Task: estimate the r2SCAN meta-GGA result for triclinic CsFeHfS3 [P-1, No. 2].
Answer: volume 25 Å³ per atom

Task: estimate the r2SCAN meta-GGA result for KTl3Zn2F8 [P-3m1].
Answer: volume 19 Å³ per atom

Task: estimate the r2SCAN meta-GGA result for monoclinic ordered CeHf0.5Zr0.5N2 [P2/m, No. 10].
Answer: volume 14 Å³ per atom

Task: estimate the r2SCAN meta-GGA result for BaSc4S6 [Cmcm].
Answer: volume 21 Å³ per atom

Q: What does r²SCAN+rVV10 give for monoclinic C5H4CaN2O5 [P2_1/c, No. 14]?
A: The volume is 10 Å³ per atom.
When it is measured, the volume is 9.88 Å³/atom (295 K, diffraction).

Task: estimate the r²SCAN+rVV10 result for Cs4RaCl6 [R-3c].
Answer: volume 39 Å³ per atom

Task: estimate the r2SCAN meta-GGA result for orthorhombic Sc6MgMn2 [Immm, No. 71].
Answer: volume 22 Å³ per atom

Task: estimate the r²SCAN+rVV10 result for KCuAu2S2 [C2/m].
Answer: volume 24 Å³ per atom

Task: estimate the r²SCAN+rVV10 result for monoclinic RbMgPdCl6 [C2, No. 5].
Answer: volume 28 Å³ per atom

Task: estimate the r²SCAN+U result for Dy2CuGe4O12 [P-1].
Answer: volume 13 Å³ per atom
Measurements on it find a volume of 13.24 Å³/atom (diffraction).

Q: What does r2SCAN meta-GGA give for monoclinic K2H2P2O6·H2O [P2_1/c, No. 14]?
A: The volume is 13 Å³ per atom.
Measurements on it find a volume of 13.05 Å³/atom (100 K, diffraction).

Q: What does r2SCAN meta-GGA give for Ca2AgAl [P21/m]?
A: The volume is 28 Å³ per atom.

Task: estimate the r2SCAN meta-GGA result for monoclinic La2RuSn2 [C2/m, No. 12].
Answer: volume 28 Å³ per atom

Task: estimate the r²SCAN+rVV10 result for orthorhombic C2H12N6O6S2Zn [Fdd2, No. 43].
Answer: volume 10 Å³ per atom
Experimentally, it has a volume of 10.60 Å³/atom (293 K, diffraction).

Task: estimate the r²SCAN+rVV10 result for monoclinic NaBi(IO3)4 [Cc, No. 9].
Answer: volume 15 Å³ per atom
As measured, it has a volume of 15.65 Å³/atom (273 K, diffraction).

Q: What does r2SCAN meta-GGA give for monoclinic ordered AgTe0.5S1.5 [C2/c, No. 15]?
A: The volume is 21 Å³ per atom.
Experimentally, AgTe0.5S1.5 (Cc) has a volume of 22.90 Å³/atom (diffraction).

Q: What does r²SCAN+rVV10 give for monoclinic C7H9NO [Pc, No. 7]?
A: The volume is 8 Å³ per atom.
Experiment gives it a volume of 8.97 Å³/atom (105 K, diffraction).

Task: estimate the r2SCAN meta-GGA result for cubic Ni2Au [Fd-3m, No. 227].
Answer: volume 13 Å³ per atom

Q: What does r2SCAN meta-GGA give for orthorhombic Zr2CuB2 [Cmmm, No. 65]?
A: The volume is 13 Å³ per atom.

Q: What does r²SCAN+rVV10 give for monoclinic Rb3Au2TlBi2 [Pm, No. 6]?
A: The volume is 36 Å³ per atom.

Task: estimate the r2SCAN meta-GGA result for cubic MgPd2Au [Fm-3m, No. 225].
Answer: volume 16 Å³ per atom

Task: estimate the r²SCAN+U result for Ba3FeSb2O6 [C2/m].
Answer: volume 17 Å³ per atom

Q: What does r²SCAN+rVV10 give for tetragonal Ga2AsSe4 [P4/nnc, No. 126]?
A: The volume is 25 Å³ per atom.

Task: estimate the r2SCAN meta-GGA result for tetragonal V2CrFe [P4/mmm, No. 123].
Answer: volume 13 Å³ per atom